PBEsol run on Mg2Cd4SeS3Te2 in P1 finished: volume = 27.6 Å³/atom
PET-OMAD-S (machine-learned potential) run on Li3TaSe3S in Cm finished: volume = 23.7 Å³/atom
r²SCAN run on Mg4LaGa3 in P4/mmm finished: volume = 22.5 Å³/atom
HSE06 run on InNbO4 in Cmmm finished: volume = 12.3 Å³/atom; vs measured: InNbO4 (P2/c): volume = 11.96 Å³/atom (diffraction)
BEEF-vdW run on ilmenite-type ZnSiO3 in R-3, at 5 GPa finished: volume = 9.2 Å³/atom; vs measured: ZnSiO3 (C2/c) at ambient pressure: volume = 11.05 Å³/atom (diffraction)
HSE06 run on W3Mo in P4/nmm finished: volume = 15.7 Å³/atom
r²SCAN run on MgGeN2O8 in C2/m finished: volume = 9.4 Å³/atom
r²SCAN run on Hf3InB in Pm-3m finished: volume = 19.3 Å³/atom
PBEsol run on Mg2Sc2Ni in I4/mmm, -2% isotropic strain within the (001) plane finished: volume = 19.5 Å³/atom
r²SCAN run on SrGa4 in Fmmm finished: volume = 21.0 Å³/atom; vs measured: SrGa4 (I4/mmm): volume = 21.19 Å³/atom (diffraction)
PET-MAD-S 1.6 (machine-learned potential) run on CaGeO3 perovskite in Pnma finished: volume = 10.4 Å³/atom; vs measured: volume = 10.32 Å³/atom (diffraction)
LAK run on Ni2PdSn in P63/mmc finished: volume = 15.3 Å³/atom
HISS run on V2Al in Cmcm, +3% isotropic strain within the (010) plane finished: volume = 13.8 Å³/atom
HSE06 run on Sc2PdAu3 in P4mm finished: volume = 18.0 Å³/atom
r²SCAN run on Au3Cu5 in Cmmm finished: volume = 13.8 Å³/atom
r²SCAN+SOC run on LaYSb in P4/nmm finished: volume = 31.4 Å³/atom
r²SCAN run on NaYSSe in R3m finished: volume = 24.1 Å³/atom
HSE06 run on Sc2InGaO6 in P-3m1, pressure: 3 GPa finished: volume = 11.9 Å³/atom
PBEsol run on Na2SnGeI6 in R3 finished: volume = 37.2 Å³/atom
LDA run on MgSeO4 in I-4 finished: volume = 17.6 Å³/atom
PBEsol run on quartz (SiO2) in P3221, pressure: 4 GPa finished: volume = 11.7 Å³/atom; vs measured: SiO2 (P3221) at ambient pressure: volume = 12.56 Å³/atom (diffraction)
r²SCAN run on MgLaZn2In in I-4m2 finished: volume = 22.5 Å³/atom
HSE06 run on cubic perovskite BaMoO3, uniaxially strained by +1% along [001] finished: volume = 13.0 Å³/atom
LDA run on powellite (CaMoO4), uniaxially strained by -1% along [001] finished: volume = 12.3 Å³/atom; vs measured: unstrained CaMoO4 (I41/a): volume = 12.99 Å³/atom (298 K, diffraction)
WC run on fluorite CaF2, uniaxially strained by +1.5% along [110] finished: volume = 13.4 Å³/atom; vs measured: unstrained CaF2 (Fm-3m): volume = 13.58 Å³/atom (diffraction)
PET-MAD-S 1.6 (machine-learned potential) run on GaN finished: volume = 11.4 Å³/atom; vs measured: volume = 11.52 Å³/atom (diffraction)
PBEsol run on CaCu2O3 in Pmmn finished: volume = 12.1 Å³/atom
r²SCAN+SOC run on InGa5AlSb7 in R3m finished: volume = 29.8 Å³/atom
HSE06 run on Au3Cu in Pm-3m, -1% isotropic strain within the (110) plane finished: volume = 16.2 Å³/atom; vs measured: unstrained Au3Cu (Pm-3m): volume = 17.07 Å³/atom (diffraction)
PBEsol run on InHHfF6 in P1 finished: volume = 18.3 Å³/atom
PBEsol run on Pb3Sn2SeTe4 in I4mm, uniaxially strained by -1.2% along [100] finished: volume = 31.4 Å³/atom
CHGNet 0.3.0 (machine-learned potential) run on TiS in I41md finished: volume = 14.9 Å³/atom; vs measured: TiS (R-3m): volume = 14.86 Å³/atom (diffraction)